DFT results

| formula | symmetry | system | theory | remark | result | observed |
|---|---|---|---|---|---|---|
| tetragonal Ag3Cu | P4/mmm | (1 1 0)-oriented surface, 6.0 Å slab | r2SCAN | - | mean distance to the nearest neighbour 2.682 Å; distance between the film's outermost nuclei 4.140 Å; shortest distance between two atoms 2.582 Å | - |
| hexagonal TaMo2C | P6_3/mmc | (11-20)-oriented surface, 4.5 Å slab | HSE06 | doubtful: it includes the strain energy of another functional's geometry | surface energy 3.05 J/m2 | - |
| high-pressure uranic oxide | - | - | HSE06 | - | computed smallest direct gap 4.081 eV | UO3 (P21): band gap 2.17 eV (experimental value quoted from Idriss) |
| Sc2Se | Pnma | - | PBEsol | - | density of states within about 0.4 eV of the Fermi level 0.912 states/eV per atom | - |
| trigonal BaTa2O6 (barium metatantalate) | P-31m | - | r2SCAN | doubtful | electron effective mass 2.24 m_e | - |
| orthorhombic IrGa2O6 | Pnnm | (0 0 1)-oriented surface, 12.5 Å slab | HSE06 | - | work function 6.35 eV | - |
| rhombohedral Zr3O2 | R-3c | (10-11)-oriented surface, 13.8 Å slab | LDA | - | work function 3.19 eV | - |
| rhombohedral BaZn2Al | R3m | - | MACE-MPA-0 (machine-learned potential) | without LO-TO splitting | highest zone-center phonon 226 cm-1 | - |
| trigonal PtNiCuAl3 | P3m1 | V_Al^0 (next to 6 Al, 3 Cu, 2 Ni and 3 Pt), 36 atoms/cell | r2SCAN | - | density of states within about 0.4 eV of the Fermi level 0.241 states/eV per atom | - |
| orthorhombic Ru2Ge | Pnma | - | r2SCAN | - | formation energy -0.09 eV/atom | - |
| rock salt manganese mononitride | - | W_Mn, 1 out of 16 | SevenNet-l3i5 (machine-learned potential) | not the ground state | substitution energy -0.19 eV | - |
| orthorhombic Al3NP2 | Imm2 | - | r2SCAN | - | computed widest gap near the Fermi level 0.691 eV; computed gap between filled and empty levels 0.691 eV | - |
| orthorhombic La2Pd4Zn3Hg | C222 | - | r2SCAN | - | density 9.069 g/cm³; mean distance to the nearest neighbour 2.678 Å; lattice constant a 5.833 Å; lattice constant b 11.83 Å; lattice constant c 5.840 Å; mean distance from Zn to its 8 nearest neighbours 2.754 Å | - |
| monoclinic Ca2MgHg3O6 | C2/m | - | HSE06 | - | bulk modulus 80 GPa | - |
| Ni2InGa2 | - | (10-10)-oriented slab, approximately 11 Å thick, indexed in the ordered unit cell, with Al on the outermost Ga sites | PBEsol | - | mean distance to the nearest neighbour 2.389 Å; height between the outermost atoms 9.454 Å; distance from a replaced site to the nearest atom of the rest of the film 2.328 Å | - |
| hexagonal LaPt3Al2 | P6/mmm | - | PBEsol | - | density of states within about 0.4 eV of the Fermi level 0.380 states/eV per atom | - |
| HfZr2C3 | - | (10-10)-oriented slab, thickness ≈ 11 Å, indexed as {211} in the underlying cubic cell, B substituted for the outermost C | PBEsol | - | density of states within about 0.2 eV of the Fermi level 0.292 states/eV per atom | - |
| tetragonal BaIn6Ga2 | P4/mmm | - | MACE-MPA-0 (machine-learned potential) | doubtful: it relaxed to a cell whose proportions differ from the given one's by over 8% | formation energy -0.18 eV/atom | - |
| tetragonal Si11C | P-4m2 | Cu_i^0, 48 atoms/cell | r²SCAN+D3(BJ)-ATM | - | density of states within about 0.4 eV of the Fermi level 0.104 states/eV per atom | - |
| MgSiPAs | I212121 | - | HSE06 | - | electron effective mass 0.33 m_e | - |
| orthorhombic CsAgF3 | Cmmm | V_Cs^0, 30 atoms/cell | BLYP | - | density of states within about 0.4 eV of the Fermi level 0.286 states/eV per atom | - |
| trigonal Ti2SnO6 | P-31m | (10-11)-oriented surface, 12.4 Å slab | HSE06 | - | computed smallest direct gap 4.024 eV | - |
| SrCu2O2 | I41/amd | B substituting for Cu, 1 in 12 | WC | doubtful: it includes the strain energy of another functional's geometry | substitution energy -0.55 eV | - |
| monoclinic HgZn2CdS4 | Pm | - | r²SCANh | doubtful: it includes the strain energy of another functional's geometry | energy of mixing from HgZn3S4 and HgCd3S4 in the Amm2 structure 18.39 meV/atom | - |
| TaPt3Se6Te2 | P3m1 | neutral Se vacancy (site 1 of 6), 36-atom cell, from the pure elements | LDA | doubtful: it includes the strain energy of another functional's geometry | formation energy 2.63 eV | - |
| triclinic Hf2TiTe9 | P-1 | - | HSE12s | - | density of states within about 0.4 eV of the Fermi level 0.266 states/eV per atom | - |
| Cu2MoSe4 | P-42m | - | HSE06 | - | computed band gap 1.38 eV | - |
| Ag4Zn5Al | P4/mmm | - | HISS | - | density of states within about 0.2 eV of the Fermi level 0.243 states/eV per atom | - |
| tetragonal YFePdSi2 | I-4m2 | (1 0 0)-oriented surface, 5.9 Å slab | PBEsol+DMFT | - | largest lasting moment of a d shell in the paramagnet 1.493 μB; largest instantaneous moment of a d shell 2.123 μB; mass enhancement of the quasiparticles 2.397 | - |
| orthorhombic PbS2 (lead disulfide) | Pnnm | (1 0 0)-oriented surface, 10.8 Å slab | PBEsol | - | computed smallest direct gap 0.698 eV | - |
| Ru3Rh | P63/mmc | Mn substituting for Ru, 1 in 18 | PBEsol | - | density of states within about 0.4 eV of the Fermi level 0.912 states/eV per atom; spin polarisation near the Fermi level 2.91 %; net spin moment of the cell 1.231 μB; largest spin moment on one atom 1.727 μB | - |
| Zr2Pt3Se10 | C2/m | - | rVV10 | - | volume 24.0 Å³/atom | - |